DFT results

We ran MACE-MPA-0 (machine-learned potential) on wurtzite AlSb (space group P6₃mc, #186) and found that its ΔE_f is -0.17 eV per atom. Experiment gives AlSb (F-43m) a formation enthalpy of -50.4 kJ/mol (298 K).

We ran DFT (PBEsol) on ordered Si₀.₂₅Ge₀.₇₅ (space group P-4m2, #115) and found that its ΔE_f is 0.01 eV per atom.

We ran r2SCAN+rVV10 on NiPt₇Ge₂Si₆ (space group Pm, #6) (remark: doubtful: it includes the strain energy of another functional's geometry) and found that its ΔE_f is -0.61 eV per atom.

We ran r2SCAN+D3(BJ) on argutite (GeO₂) (started as Pnnm) (remark: doubtful: it includes the strain energy of another functional's geometry) and found that its ΔE_f is -1.87 eV per atom. Experiment gives it a formation enthalpy of -580.1 kJ/mol, or -2.004 eV/atom (298.15 K).

When InPt₂Sb (space group P2₁/m, #11) is calculated with DFT (PBE), the ΔE_f is -0.35 eV per atom.

When Cd3Zn2O5 (space group I4/mmm) is calculated with DFT (PBEsol), the ΔE_f is -1.14 eV per atom.

When an atomically thin sheet of Sn₂MgO₃ is calculated with DFT (LDA) (remark: doubtful: it includes the strain energy of another functional's geometry), the ΔE_f is -1.83 eV per atom.

When HfSi₂C₃ (space group P6₃mc, #186) is calculated with PET-MAD-S 1.6 (machine-learned potential), the ΔE_f is -0.17 eV per atom.

We ran DFT (PBE) on TaZrSi₂ (space group Pmmm, #47) and found that its ΔE_f is -0.36 eV per atom.

When Hf₃Ge₃N₈ (space group Imm2, #44) is calculated with PET-OMat-S+D3(BJ) (machine-learned potential), the ΔE_f is -0.83 eV per atom.

We ran MACE-MPA-0 (machine-learned potential) on Ga2AlP2As (space group P3m1) and found that its ΔE_f is -0.45 eV per atom.

We ran MACE-MPA-0 (machine-learned potential) on WTaS₄ (space group P-6m2, #187) (remark: doubtful: it includes the strain energy of another functional's geometry) and found that its ΔE_f is -0.90 eV per atom.

When InB₄As₅ (space group R3m, #160) is calculated with rev-vdW-DF2, the ΔE_f is 0.09 eV per atom.

We ran DFT (PBE) on ZrAgS₂ (space group R3m, #160) and found that its ΔE_f is -0.97 eV per atom.

When Sr₃P₄ (space group Fdd2, #43) is calculated with DFT (PBE), the ΔE_f is -0.98 eV per atom.

When Bi₅SbSe₂Te₇ (space group P3m1, #156) is calculated with r2SCAN+D3(BJ), the ΔE_f is -0.28 eV per atom.

When Sr₂Na₅As₃ (space group I4/mmm, #139) is calculated with DFT (PBEsol) (remark: doubtful: it includes the strain energy of another functional's geometry), the ΔE_f is -0.64 eV per atom.

When PbSnSr₂O₆ (space group I4/m, #87) is calculated with DFT (r2SCAN) (remark: doubtful: it includes the strain energy of another functional's geometry), the ΔE_f is -2.24 eV per atom.

When NbMnSe₄ (space group P-6m2, #187) is calculated with SevenNet-0 (machine-learned potential) (remark: doubtful: it includes the strain energy of another functional's geometry), the ΔE_f is -0.57 eV per atom.

When ordered Hf₀.₇₅Ti₀.₂₅Se₂ (space group Pmm2, #25) is calculated with r2SCAN+D3(BJ) (remark: doubtful: it relaxed to a cell whose proportions differ from the given one's by over 8%), the ΔE_f is -1.34 eV per atom.

We ran rev-vdW-DF2 on Sn₄ZrS₈Se₂ (space group P3m1, #156) and found that its ΔE_f is -0.71 eV per atom.

We ran MS2 on CuInOTe (space group Pmm2, #25) (remark: doubtful: it includes the strain energy of another functional's geometry) and found that its ΔE_f is -0.40 eV per atom.

We ran DFT (LDA) on CuAu-I ordered InGaAs2 (space group P-4m2) and found that its ΔE_f is -0.25 eV per atom.

When TiZrLaKO₆ (space group P2/m, #10) is calculated with MACE-MPA-0 (machine-learned potential), the ΔE_f is -3.20 eV per atom.